Calculated properties

Q: What does vdW-DF3-opt2 give for Zr2CoNiBi2 (P-4m2, No. 115)?
A: The DOS near E_F (about ±0.2 eV) is 0.501 states/eV per atom.

Task: estimate the rev-vdW-DF2 result for La2Te2S (R-3m, No. 166).
Answer: ΔH_f -1.65 eV per atom

Task: estimate the mBEEF result for La4Bi3Te (P2/c, No. 13) ((100) biaxial strain, ε = +1%).
Answer: DOS near E_F (about ±0.4 eV) 0.396 states/eV per atom

Task: estimate the BEEF-vdW result for Y2FeO4 (I4/mmm, No. 139) (P = 2 GPa).
Answer: magnetic moment per atom 0.36 μB/atom

Q: What does r2SCAN+D3(BJ) give for TaW3S5Se3 (Cm)?
A: The DOS near E_F (about ±0.4 eV) is 0.242 states/eV per atom.

Q: What does PET-OMAD-S (machine-learned potential) give for Mg2PbHg9S6Te6 (Cm, No. 8) (remark: without LO-TO splitting)?
A: The maximum zone-center phonon frequency (no LO-TO splitting) is 332 cm⁻¹.

Q: What does r2SCAN meta-GGA give for LiZrCoPb (P4222)?
A: The ΔH_f is -0.11 eV per atom.

Task: estimate the r2SCAN meta-GGA result for fluorite CeO2.
Answer: compression modulus 192 GPa
When it is measured, the bulk modulus is 220 GPa (fluorite).

Q: What does MACE-MPA-0+D3(BJ) (machine-learned potential) give for TeO3 (Ama2, No. 40)?
A: The mean atomic volume is 16.7 Å3/atom.
When TeO3 (R-3c) is measured, the volume is 11.27 Å³/atom (diffraction).

Task: estimate the DFT-LDA result for Ba3ZnO4 (Amm2, No. 38) (remark: doubtful: it includes the strain energy of another functional's geometry).
Answer: ΔH_f -2.29 eV per atom

Q: What does r2SCANh give for In5NPSb3 (Cm, No. 8) (remark: doubtful)?
A: The computed E_gap is 0.17 eV.

Q: What does DFT (PBEsol) give for ScAgSe2 (C2/m, No. 12)?
A: The directionally averaged hole effective mass (harmonic mean) is 0.287 m₀, the isotropic shear modulus μ (Hill approximation) is 23.21 GPa, the VRH-averaged elastic modulus E is 60.81 GPa, the ΔE (vs. P3m1 phase) is -16.34 meV per atom and the Poisson's ratio (Voigt–Reuss–Hill average) is 0.310.

Task: estimate the DFT (PBEsol) result for Mg4NiRhFe2Sb4 (I222, No. 23).
Answer: DOS near E_F (about ±0.4 eV) 0.610 states/eV per atom, spin polarization P close to the Fermi level -19.14 % and maximum atom-resolved spin moment 2.065 μB

Q: What does DFT (PBEsol) give for fluorite-type SiO2 (Fm-3m)?
A: The low-frequency dielectric constant is 35.1.
Experiment gives SiO2 (phase not stated) a static permittivity of 3.9.

Task: estimate the DFT-LDA result for PdSi (Pm-3m, No. 221) (remark: doubtful: it includes the strain energy of another functional's geometry).
Answer: ΔE (vs. Pnma phase) 286.3 meV per atom

Task: estimate the r2SCAN-L result for BaNb5O8 (P4/m).
Answer: DOS near E_F (about ±0.4 eV) 0.182 states/eV per atom

Task: estimate the HSE06 hybrid DFT result for KHfTe2 (R3m, No. 160).
Answer: mean atomic volume 31.0 Å3/atom

Task: estimate the PBE0 result for C6H4BrNO3 (P21/c) (at 3 GPa).
Answer: computed lowest direct band-gap energy E_dir 2.820 eV

Q: What does r2SCAN meta-GGA give for YInTa2O8 (P2, No. 3)?
A: The median optical transition energy is 8.790 eV.

Q: What does r2SCAN meta-GGA give for GdNiBi2 (P4/nmm) (remark: doubtful: it includes the strain energy of another functional's geometry)?
A: The ΔH_f is -0.49 eV per atom.

Task: estimate the HSE06 hybrid DFT result for Cs2GeCl5Br (I4mm, No. 107) (+1.5% [001] uniaxial strain).
Answer: computed E_gap 3.31 eV

Q: What does HSE06 hybrid DFT give for Ga2AsSb (Amm2, No. 38) (remark: doubtful: it includes the strain energy of another functional's geometry)?
A: The ΔE relative to the I-42d configuration is 14.39 meV per atom.

Task: estimate the r2SCAN meta-GGA result for Sc2Pt6B (Fm-3m, No. 225).
Answer: lattice constant a 8.181 Å, crystal density 15.42 g/cm³ and average nearest-neighbor distance ⟨d_NN⟩ 2.280 Å

Task: estimate the AM05 result for Rh7Al (Fm-3m).
Answer: DOS near E_F (about ±0.2 eV) 0.951 states/eV per atom